First-principles data

At the PBE level, In2GaP3 [P3m1] shows a volume of 24.6 Å³/atom.
According to PBEsol, Al2Ga2PSb3 [Amm2] (at 1.5 gigapascals) has a volume of 26.0 Å³/atom.
According to LDA, B2 cobalt monoaluminide [Pm-3m] (at 10 gigapascals) has a volume of 10.5 Å³/atom.
At the rev-vdW-DF2 level, 6H-carborundum [P63mc] (P63mc symmetry prior to optimization) shows a volume of 10.4 Å³/atom. Experiment gives SiC (P63mc) a volume of 10.36 Å³/atom (6-layer polytype, diffraction).
At the MACE-MPA-0 (machine-learned potential) level, K3TaNb2O9 [Cm] (-1% biaxial strain in the (100) plane) shows a volume of 13.3 Å³/atom.
At the SevenNet-l3i5 (machine-learned potential) level, SiCO4 [C2221] (at 5 gigapascals) shows a volume of 9.9 Å³/atom.
At the PET-OMat-S (machine-learned potential) level, Sr2Ti2Sb2OF2 [I4/mmm] (+0.5% biaxial strain in the (001) plane) shows a volume of 20.4 Å³/atom.
At the PET-OMat-S (machine-learned potential) level, Re3B [Cmcm] shows a volume of 12.6 Å³/atom. Experimentally, it has a volume of 12.21 Å³/atom (diffraction).
According to PBE, InGaAl2O6 [R3] (+1.6% [0001] uniaxial strain) has a volume of 10.2 Å³/atom.
According to PBEsol, In2GaAlAs4 [R3m] has a volume of 25.5 Å³/atom.
According to GFN1-xTB (tight binding), ordered Sn0.75Si0.25 [P-4m2] has a volume of 30.6 Å³/atom.
According to r²SCAN, NaCl-type strontium monoselenide has a volume of 30.9 Å³/atom. As measured, SrSe (Fm-3m) has a volume of 30.23 Å³/atom (diffraction).
At the PBE level, KPb2PF2 [P-6m2] (at 2 gigapascals) shows a volume of 22.6 Å³/atom.
According to PBEsol, MgZnW2O6 [R3] has a volume of 10.5 Å³/atom.
According to TPSS, ordered PbS0.5Se0.5 [R-3m] (+4.5% (0001) biaxial strain) has a volume of 29.0 Å³/atom.
According to LDA, B2 AuZn [Pm-3m] has a volume of 14.9 Å³/atom. When it is measured, the volume is 16.23 Å³/atom (diffraction).
According to GFN1-xTB (tight binding), Mo3ReS8 [Imm2] (+2% (001) biaxial strain) (remark: doubtful: it relaxed to a cell whose proportions differ from the given one's by over 8%) has a volume of 18.3 Å³/atom.
At the PET-MAD-S 1.6 (machine-learned potential) level, Ga6N5P [P3m1] shows a volume of 12.6 Å³/atom.
At the PBE level, orthorhombic tridymite (silicon(IV) oxide) [C2221] (-1.2% [100] uniaxial strain) shows a volume of 15.5 Å³/atom. Experiment gives unstrained SiO2 (C2221) a volume of 15.08 Å³/atom (diffraction).
According to PBE+D3(BJ), ordered GeS1.5Se0.5 [P3m1] has a volume of 19.9 Å³/atom.
According to PET-MAD-S 1.6 (machine-learned potential), Y2In3GaN6 [Cm] has a volume of 15.7 Å³/atom.
According to WC, antiperovskite Co3SnC (+2.4% (001) biaxial strain) has a volume of 11.4 Å³/atom.
According to PBEsol, titanium aluminium carbide 312 MAX phase has a volume of 12.4 Å³/atom.
According to GFN1-xTB (tight binding), TiMo2SnSe8 [C2/m] (-3% [001] uniaxial strain) (remark: doubtful: it relaxed to a cell whose proportions differ from the given one's by over 8%) has a volume of 21.0 Å³/atom.